Simulation summary

crystal, symmetry, functional, volume [Å³ per atom], measured
Mn2FeCo, "R3m, No. 160", MEAM (force field), 11.9, -
TaNb3Ir5, "Imm2, No. 44", PBEsol, 15.6, -
CsK5S6, Amm2, r2SCAN, 32.1, -
TiTaCo4Ni2, "Pmm2, No. 25", EAM (force field), 12.3, -
Sb2SSeTe, "C2/m, No. 12", rVV10, 29.3, -
Mn2CoS2O4, "Cm, No. 8", rVV10, 13.1, -
CaMgCu, "P-62m, No. 189", PBEsol, 22.0, -
silver aluminium selenide (AgAlSe2), "P42/m, No. 84", SevenNet-l3i5 (machine-learned potential), 31.7, AgAlSe2 (I-42d): volume = 23.83 Å³/atom (diffraction)
Ag2SnFCl5, "I4mm, No. 107", PBEsol, 30.2, -
Ti2PtNiAl2, "P-6m2, No. 187", PBEsol, 14.3, -
V4InGaC2, P-6m2, PET-OMat-S (machine-learned potential), 12.7, -
Cs2Fe2IBr5, Cm, r2SCAN, 37.2, -